Computed values

formula & space group & case & functional & remark & result & measured \\
\hline
MnRh & Pm-3m & biaxial ε∥ = -1%, (001) plane & DFT-PBE & - & magnetic moment 2.02 Bohr magnetons per atom & - \\
monoclinic ZnWO4 & - & uniaxially strained by -0.75% along [100] & DFT-PBEsol & - & unit cell dimension a 4.636 Å; cell length b 5.734 Å; lattice parameter c 4.937 Å; volumetric mass density 7.926 g/cm^3; mean distance to the closest neighbouring atom 1.880 Å; smallest first-neighbour distance of zinc 2.033 Å & ZnWO4 (P2/c): a = 4.698, b = 5.722, c = 4.928 Å (powder XRD, on the paper's own axes); unstrained ZnWO4 (P2/c): density 7.8 g/cm³ (experimental density) \\
ferroelectric LiTaO3 & - & uniaxially strained by +1.6% along [0001] & HSE06@PBE & - & calculated Eg 5.67 eV & unstrained LiTaO3 (R3c): band gap 4.53 eV (powder, diffuse reflectance) \\
WMoS4 & P-6m2 & +1% uniaxial strain along [11-20] & PBE0 & - & calculated Eg 2.02 eV & unstrained WMoS4 (alloy, P63/mmc): band gap 1.4 eV (photoluminescence at ambient conditions) \\
L12 Ni3Mn & Pm-3m & - & DFT-PBEsol & - & magnetic moment 1.16 Bohr magnetons per atom & saturation moment per atom 1.015 μB (ordered, annealed 3 weeks at 470 C, extrapolated to infinite field and 0 K, specific magnetization) \\
ZrHfCN & Cm & keeping the TiHfCN lattice & DFT-r2SCAN & - & N(E) within ~0.2 eV of EF 0.202 states/eV per atom & - \\
Te3O4 & Pmmm & at 6 GPa & PBE+D3(BJ) & - & maximum distance from Te to its first-shell neighbors 2.608 Å; dilatation ΔV/V -10.14 % & - \\
WSiC2 & P3m1 & -1% biaxial strain in the (0001) plane & SevenNet-0 (machine-learned potential) & - & volume per atom 11.4 Å³/atom & - \\
YHf2Zr & Pmm2 & +1.2% uniaxial strain along [001] & DFT-PBEsol & - & frequency of the lowest Γ-point optical mode (negative values denote imaginary frequencies) 68.37 cm^-1 & - \\
PtCuAl2 & P4/mmm & - & PET-OMat-S (machine-learned potential) & - & frequency of the lowest Γ-point optical mode (negative values denote imaginary frequencies) 93.29 cm^-1 & - \\
Sn3SiSe8 & P-3m1 & -0.75% biaxial strain in the (0001) plane & PBE+D3(BJ) & - & unit cell dimension a 3.714 Å; lattice parameter c 24.22 Å; volumetric mass density 5.831 g/cm^3; mean distance to the closest neighbouring atom 2.658 Å; smallest first-neighbour distance of selenium 2.549 Å; maximum distance from Se to its first-shell neighbors 2.695 Å & - \\
YLuSi2O7 & C2 & biaxial ε∥ = -1.5%, (001) plane & DFT-PBE & - & unit cell dimension a 6.741 Å; cell length b 8.820 Å; lattice parameter c 4.837 Å; volumetric mass density 5.093 g/cm^3; mean distance to the closest neighbouring atom 1.744 Å; smallest first-neighbour distance of silicon 1.637 Å & - \\
Ti2SiC & P-6m2 & - & DFT-PBEsol & - & volumetric mass density 4.379 g/cm^3; mean distance to the closest neighbouring atom 2.279 Å; unit cell dimension a 2.997 Å; lattice parameter c 6.620 Å; C-site bond length averaged over the 6 nearest neighbours 2.147 Å & - \\
Al3GaO6 & R3 & at 12 GPa & HSEsol & - & calculated Eg 7.20 eV & Al3GaO6 (alloy, R-3c): band gap 7.88 eV (film, XPS energy-loss onset) \\
In5AlAs4N2 & Pmm2 & - & SevenNet-l3i5 (machine-learned potential) & - & frequency of the lowest Γ-point optical mode (negative values denote imaginary frequencies) 34.81 cm^-1 & - \\
AuCl & - & 2D form, keeping the AuBr lattice & DFT (LDA) & - & calculated Eg 1.93 eV & - \\
Sb4NI & P3m1 & - & rev-vdW-DF2 & - & volumetric mass density 6.623 g/cm^3; mean distance to the closest neighbouring atom 2.790 Å; unit cell dimension a 3.880 Å; lattice parameter c 24.15 Å; Sb-site bond length averaged over the 3 nearest neighbours 2.768 Å & - \\
BaSrTi2O6 & Cm & - & DFT-PBE & - & calculated Eg 2.39 eV & Ba0.5Sr0.5TiO3 (alloy, Pm-3m): optical gap 3.2 eV (film, spin-coated at 8000 rpm on Si(100), annealed 850 C, reflectance Tauc plot) \\
wurtzite AlSb & - & -4.5% equibiaxial strain in (0001), other strain components zero & PET-OMAD-S (machine-learned potential) & - & strain energy per atom 49.88 meV atom⁻¹; average in-plane normal stress (+ tensile, − compressive) -6.773 GPa & - \\
Cu3S2Se & P-6m2 & - & DFT-PBEsol & - & N(E) within ~0.4 eV of EF 0.313 states/eV per atom & - \\
GeBiSbTe4 & I-4m2 & - & DFT-PBEsol & - & ΔHf -0.02 eV/atom & - \\
HfSSe & P3m1 & +3% biaxial strain in the (0001) plane & HSE06@PBE & - & calculated minimum direct band gap 2.161 eV & - \\
ordered In0.5Ga0.5Sb & P3m1 & biaxial ε∥ = -2%, (0001) plane & DFT-PBEsol & - & volume per atom 30.6 Å³/atom & - \\
WNi & P4/mmm & biaxial ε∥ = -1.6%, (001) plane & DFT-r2SCAN & without LO-TO splitting & highest optical phonon frequency at Γ 241 cm^-1 & - \\